Simulation summary

Within r²SCAN+rVV10, monoclinic Y2ScZrSb4 in P2/m is found to have an interband ε2 (0.5 eV) of 7.7, an interband ε2 (0.75 eV) of 8.8, an interband ε2 (1 eV) of 9.5, an interband ε2 (1.25 eV) of 9.8, an interband ε2 (1.5 eV) of 11 and an interband ε2 (2 eV) of 14.
4H-NbSe2 was studied in r²SCAN+rVV10, where its electrons per atom (filled shells, Nb 4d) equals 4.1, its electrons per atom (filled shells, Se 4p) equals 4.3 and its band centre from the Fermi level (filled shells, Se 4p) equals -3.05 eV.
Within r²SCAN shifted to the HSE06 gap, orthorhombic BaSr4U3O14 in Cmce is found to have a refractive index at 589 nm (along a) of 1.98, a refractive index at 589 nm (along b) of 2.00 and a refractive index at 589 nm (along c) of 2.00.
Within r2SCAN, orthorhombic TaNbPt2 in Cmmm is found to have an interband ε2 (3 eV) of 14 and an interband ε2 (5 eV) of 12.
Within r2SCAN, rhombohedral Ti13Co8Al9 in R3m is found to have a mean Bader basin volume (Ti) of 11.1 Å³, a mean Bader basin volume (Co) of 23.5 Å³ and a mean Bader basin volume (Al) of 10.1 Å³.
trigonal CuCoCrF6 in P-31c was studied in r²SCAN+U, where its other spins edge below the valence band top equals 0.14 eV and its other spins edge above the conduction band bottom equals 0.18 eV.
Within r2SCAN, monoclinic Cs2AcPu3O12 in C2/m is found to have a volume of 18 Å³/atom.
tetragonal V2Co2Au in P4/mbm was studied in r2SCAN, where its volume equals 13 Å³/atom.
tetragonal La2IrPt3Si4 in P-4m2 was studied in r2SCAN, where its elastic constant (C11) equals 243 GPa, its elastic constant (C12) equals 80.8 GPa, its elastic constant (C13) equals 132 GPa, its elastic constant (C33) equals 229 GPa, its elastic constant (C44) equals 92.0 GPa and its elastic constant (C66) equals 21.8 GPa.
Within r2SCAN, tetragonal Fr2CaH4 in I4/mmm is found to have an electron density of states mass of 1.9 m_e, an effective density of conduction states at 300 K of 6.5e+19 per cm³, a distance to the next conduction band of 0.85 eV, a hole mass of 1.1 m_e, a hole density of states mass of 3.0 m_e and an effective density of valence states at 300 K of 1.3e+20 per cm³.
Within r2SCAN, MnRhSn in P63/mmc is found to have a net magnetic moment of 1.4 μB/atom.
Within r2SCAN, orthorhombic AgAu3Zn2 in Cmmm is found to have a mean Bader charge (Ag) of 0.20 e, a mean Bader charge (Au) of -0.49 e and a mean Bader charge (Zn) of 0.63 e.
Within r2SCAN, hexagonal Cu6AgIn in P-6m2 is found to have a nearest neighbours (Cu–Cu) of 2.53 Å, a nearest neighbours (Cu–Ag) of 2.68 Å and a nearest neighbours (Cu–In) of 2.68 Å.
monoclinic Na2MnIn2O6 in C2/m was studied in r²SCAN+U, where its mean electron effective mass equals 7.20 m_e.
cubic Ca3PI3 in I4132 was studied in r²SCAN+rVV10, where its volume equals 33 Å³/atom. Experimentally, it has a volume of 33.35 Å³/atom (diffraction).
Within r²SCAN+U, Rb4PbCu3F12 in Im-3m is found to have a sizes of spin moments (with spin-orbit coupling, Cu) of 0.80 μB.